{"formula": "AgLa2SBr5", "sg": "#8", "xc": "r2SCAN", "computed E_g^dir [eV]": 2.74}
{"formula": "Ti3Sc2Ca3O12", "sg": "#230", "xc": "HSE06", "computed E_g^dir [eV]": 5.76}
{"formula": "Sn2BaS3", "sg": "#8", "xc": "r2SCAN+rVV10", "computed E_g^dir [eV]": 0.80}
{"formula": "Na2RbB3O6", "sg": "#15", "xc": "HSE06", "computed E_g^dir [eV]": 5.66}
{"formula": "TiSe2O6", "sg": "#205", "xc": "HSE06", "computed E_g^dir [eV]": 4.28, "density [g/cc]": 3.68, "signed distance to the hull of all other phases (positive above) [meV per atom]": -73}
{"formula": "Lu2BO3F3", "sg": "#155", "xc": "HSE06", "computed E_g^dir [eV]": 7.82, "density [g/cc]": 6.59}
{"formula": "KLaF4", "sg": "I41/amd", "xc": "r2SCAN", "computed E_g^dir [eV]": 7.25}
{"formula": "BeYbRb2I6", "sg": "#36", "xc": "HSE06", "computed E_g^dir [eV]": 3.50}
{"formula": "BiOAt", "sg": "#62", "xc": "HSE06", "computed E_g^dir [eV]": 2.25}
{"formula": "KScTe2", "sg": "R-3m", "xc": "HSE06", "computed E_g^dir [eV]": 2.24, "density [g/cc]": 4.33}
{"formula": "AgCu2PSe4", "sg": "Pmn21", "xc": "HSE06", "computed E_g^dir [eV]": 1.39}
{"formula": "PdPbF8", "sg": "#2", "xc": "HSE06", "computed E_g^dir [eV]": 3.84}
{"formula": "bismuth chloride", "sg": "#155", "xc": "HSE06", "computed E_g^dir [eV]": 3.26}
{"formula": "LaTeCl", "sg": "#62", "xc": "r2SCAN+rVV10", "computed E_g^dir [eV]": 1.18}
{"formula": "SnCdNa2O4", "sg": "#10", "xc": "HSE06", "computed E_g^dir [eV]": 2.84}
{"formula": "P4S", "sg": "#38", "xc": "HSE06+D3", "computed E_g^dir [eV]": 2.06, "density [g/cc]": 2.53, "signed distance to the hull of all other phases (positive above) [meV per atom]": 19}
{"formula": "Ti2DyNaO6", "sg": "#146", "xc": "r2SCAN", "remark": "4f levels left out", "computed E_g^dir [eV]": 3.47}
{"formula": "BeP2O4F4", "sg": "C2/c", "xc": "HSE06", "computed E_g^dir [eV]": 8.38}
{"formula": "GeSbTe2Cl", "sg": "#160", "xc": "r2SCAN+rVV10", "computed E_g^dir [eV]": 0.40}
{"formula": "LiUO5B", "sg": "#2", "xc": "r2SCAN+rVV10", "computed E_g^dir [eV]": 2.31}
{"formula": "sodium bismuth titanate", "sg": "#146", "xc": "HSE06", "computed E_g^dir [eV]": 4.14, "computed band gap in the presence of spin-orbit coupling [eV]": 3.76, "experiment": "Bi0.5Na0.5TiO3 (rhombohedral perovskite, R3c): band gap = 3.07 eV (powder, UV-vis absorption)"}
{"formula": "calcium zinc oxysulfide", "sg": "#186", "xc": "HSE06", "computed E_g^dir [eV]": 4.04, "experiment": "band gap = 4.27 eV (powder, diffuse reflectance)"}
{"formula": "aluminum antimonate", "sg": "#109", "xc": "HSE06", "computed E_g^dir [eV]": 3.57, "density [g/cc]": 5.80, "signed distance to the hull of all other phases (positive above) [meV per atom]": -109}
{"formula": "Hg2CdCl2F4", "sg": "P-3m1", "xc": "r2SCAN+D4", "computed E_g^dir [eV]": 1.43}